{"formula": "Ca3N2", "sg": "P-3m1", "case": "+2.4% biaxial strain in the (10-10) plane", "xc": "PBEsol", "remark": "without LO-TO splitting", "highest zone-center phonon [cm-1]": 420}
{"formula": "intermetallic Rh2Ga2Sn", "sg": "P-3m1, #164", "xc": "r²SCAN", "remark": "without LO-TO splitting", "highest zone-center phonon [cm-1]": 232}
{"formula": "SiSn", "sg": "Cm", "case": "at 6 GPa", "xc": "GFN1-xTB (tight binding)", "remark": "doubtful: this method may have relaxed the cell to another structure than the given one; without LO-TO splitting", "highest zone-center phonon [cm-1]": 550}
{"formula": "cubic BaF2", "sg": "Fm-3m", "case": "started as fluorite", "xc": "r²SCAN", "remark": "without LO-TO splitting", "highest zone-center phonon [cm-1]": 243, "experimental value": "highest zone-centre phonon 240.9 cm⁻¹ (fluorite, single crystal, 300 K, Raman spectroscopy)"}
{"formula": "SmBi2O4Br", "sg": "P4/mmm, #123", "xc": "PBEsol", "remark": "without LO-TO splitting", "highest zone-center phonon [cm-1]": 505}
{"formula": "9R-BaRuO3", "sg": "R-3m", "case": "-1.2% uniaxial strain along [11-20]", "xc": "r²SCAN", "remark": "without LO-TO splitting", "highest zone-center phonon [cm-1]": 648, "experimental value": "unstrained BaRuO3 (9-layer polytype, R-3m): highest zone-centre phonon 625 cm⁻¹ (single crystal, 300 K, Raman scattering)"}
{"formula": "Ba2Cd2Au4ZnAg", "sg": "C222, #21", "xc": "PBEsol", "remark": "without LO-TO splitting", "highest zone-center phonon [cm-1]": 146}
{"formula": "gold tin antimonide (AuSn2Sb)", "sg": "R-3m, #166", "case": "(0001) biaxial strain, ε_∥ = +3%, ε_⊥ = 0", "xc": "r²SCAN", "remark": "without LO-TO splitting", "highest zone-center phonon [cm-1]": 109}
{"formula": "copper indium telluride (CuInTe2)", "sg": "I-42d, #122", "case": "under biaxial strain of -1% in the (110) plane", "xc": "HSE06", "remark": "without LO-TO splitting", "highest zone-center phonon [cm-1]": 175}
{"formula": "SnGe5N8", "sg": "F-43m, #216", "case": "under biaxial strain of -1.6% in the (001) plane", "xc": "PBEsol", "remark": "without LO-TO splitting", "highest zone-center phonon [cm-1]": 900}
{"formula": "SrBiPO6", "sg": "P312", "xc": "PBEsol", "remark": "without LO-TO splitting", "highest zone-center phonon [cm-1]": 698}
{"formula": "rubidium sodium hydride (RbNa2H3)", "sg": "Immm, #71", "xc": "HSE06", "remark": "without LO-TO splitting", "highest zone-center phonon [cm-1]": 895}
{"formula": "indium sulfide (In2S3)", "sg": "R-3c, #167", "xc": "PET-OMAD-S (machine-learned potential)", "remark": "without LO-TO splitting", "highest zone-center phonon [cm-1]": 334, "experimental value": "In2S3 (tetragonal defect spinel, I41/amd): highest zone-centre phonon 367 cm⁻¹ (Raman scattering)"}
{"formula": "bismuth niobium oxide (BiNbO4)", "sg": "Cmc21, #36", "case": "under biaxial strain of -1% in the (001) plane", "xc": "PBEsol", "remark": "without LO-TO splitting", "highest zone-center phonon [cm-1]": 856, "experimental value": "unstrained BiNbO4 (Pnna): highest zone-centre phonon 894 cm⁻¹ (powder, Raman scattering at room temperature)"}
{"formula": "RbPbTlBr6", "sg": "P312", "xc": "r²SCAN", "remark": "without LO-TO splitting", "highest zone-center phonon [cm-1]": 145}
{"formula": "HfSn3SSe7", "sg": "P3m1", "case": "+1.2% biaxial strain in the (0001) plane", "xc": "rVV10", "remark": "without LO-TO splitting", "highest zone-center phonon [cm-1]": 278}
{"formula": "Fr2BaCl4", "sg": "I4/mmm", "case": "on the lattice of Fr2PbCl4", "xc": "PET-MAD-S 1.6 (machine-learned potential)", "remark": "without LO-TO splitting", "highest zone-center phonon [cm-1]": 314}
{"formula": "TaMo3CN", "sg": "Imm2, #44", "xc": "PBEsol", "remark": "without LO-TO splitting", "highest zone-center phonon [cm-1]": 695}
{"formula": "YTiSi", "sg": "P4/nmm", "xc": "PBEsol", "remark": "without LO-TO splitting", "highest zone-center phonon [cm-1]": 302}
{"formula": "palladium silicide (Pd3Si2)", "sg": "R-3m, #166", "case": "(0001) biaxial strain, ε_∥ = +2.4%, ε_⊥ = 0", "xc": "MACE-MPA-0 (machine-learned potential)", "remark": "without LO-TO splitting", "highest zone-center phonon [cm-1]": 301}
{"formula": "Ta2TiCN2", "sg": "Ama2, #40", "xc": "PBEsol", "remark": "without LO-TO splitting", "highest zone-center phonon [cm-1]": 774}
{"formula": "wolframite InTaO4", "xc": "PBEsol", "remark": "without LO-TO splitting", "highest zone-center phonon [cm-1]": 801, "experimental value": "highest zone-centre phonon 829 cm⁻¹ (powder, Raman scattering)"}
{"formula": "scandium carbide (Sc2C)", "sg": "P-3m1, #164", "xc": "PBEsol", "remark": "without LO-TO splitting", "highest zone-center phonon [cm-1]": 476}
{"formula": "dysprosium manganese oxide (DyMn2O6)", "sg": "P-31m, #162", "xc": "SevenNet-0 (machine-learned potential)", "remark": "not the ground state; without LO-TO splitting", "highest zone-center phonon [cm-1]": 668}